Simulation summary

Crystal & Symmetry & Case & Theory & Calculated electronic band gap [eV] & experiment \\
\hline
ScHfZr2N & P4/mmm & - & r2SCAN meta-GGA & 0.0 & - \\
CdSrBaB2O6 & Cm & - & HSE06 hybrid DFT & 4.9 & - \\
PbZn2SeS3 & Cm & in the unit cell of Zn2SnSeS3 & GW (G0W0@PBEsol) & 1.3 & - \\
TaAu2Al & P63/mmc & on the lattice of ZrAu2Al & HSE06 hybrid DFT & 0.0 & - \\
HfNb2VC4 & P4/mmm & - & HSE06 hybrid DFT & 0.0 & - \\
ordered Cs0.5K0.5MgSb0.25P0.75 & I4mm & - & r2SCAN meta-GGA & 1.7 & - \\
CuAg3 & Pm-3m & - & vdW-DF3-opt1 & 0.0 & - \\
AgPdIn2Bi2 & F222 & - & PBEsol+SOC & 0.0 & - \\
ordered Mg0.2Hg0.8Se0.4Te0.6 & I-4m2 & - & HISS & 0.7 & - \\
AgYScAl & F-43m & on the lattice of MgYScAl & HSE06 hybrid DFT & 0.0 & - \\
Sr2HfS4 & I4/mmm & - & PBE0 & 2.1 & - \\
Cd3PI3 & Pm & - & HSE06 hybrid DFT & 2.3 & - \\
Hf2AlC & R3m & - & DFT (PBEsol) & 0.0 & - \\
Ni2LiIO6 & R3 & - & CAM-B3LYP & 6.9 & - \\
Cd3Sn2SSe4 & Imm2 & - & r2SCAN meta-GGA & 1.9 & - \\
Ga3P2As & I-4m2 & ε_biax = -2% in the (001) plane & DD-r2SCANH & 1.9 & - \\
TiTe2S & P21/m & - & r2SCAN+D3(BJ) & 0.0 & - \\
w-boron nitride & - & uniaxial strain ε = +1.2% along [11-20] & DD-r2SCANH & 7.3 & unstrained BN (hexagonal (α-BN), P63/mmc): band gap = 6.0 eV (approximate) \\
SnPtPd2 & P4/mmm & - & HSE06 hybrid DFT & 0.0 & - \\
RbCsGeF4Br2 & I-4m2 & - & HSE06 hybrid DFT & 5.3 & - \\
TiWSiGe & Pmm2 & - & DFT (PBEsol) & 0.0 & - \\
Ta2W3N5 & P-6m2 & - & optPBE-vdW & 0.0 & - \\
c-boron arsenide & - & uniaxial strain ε = +1.6% along [110] & HSE06 hybrid DFT & 1.7 & unstrained BAs (F-43m): band gap = 1.8 eV (approximate value) \\
Au4Nb & I4/m & uniaxial ε_[001] = -2.4%, ε⊥ = 0 & HSEsol & 0.0 & - \\
Ba3SiS4O & R3m & - & MN12-SX & 3.6 & - \\
red lead & Pbam & - & DFT-LDA & 1.0 & Pb3O4 (P42/mbc): band gap = 2.1 eV (n-type) \\
SnPbSeTe & Pmc21 & - & optB88-vdW & 0.3 & - \\
NaKS & P63/mmc & - & DFT (PBEsol) & 2.3 & - \\
B2S3 & Cmc21 & +0.5% uniaxial strain along [100] & MGGAC & 3.0 & unstrained B2S3 (phase not stated): band gap = 3.7 eV \\
Zn2AlSrSi2 & P-3m1 & in the unit cell of SrMgZn2Si2 & HSE06 hybrid DFT & 0.0 & - \\
ordered Mg0.5Cd0.25Zn0.25O & I-42m & +2.4% biaxial strain parallel to (001), zero out-of-plane strain & r2SCAN meta-GGA & 1.8 & - \\
ZnGa2GeN4 & Pm & - & LC-ωPBE & 7.7 & ZnGa2GeN4 (alloy, P63mc): band gap = 3.02 eV \\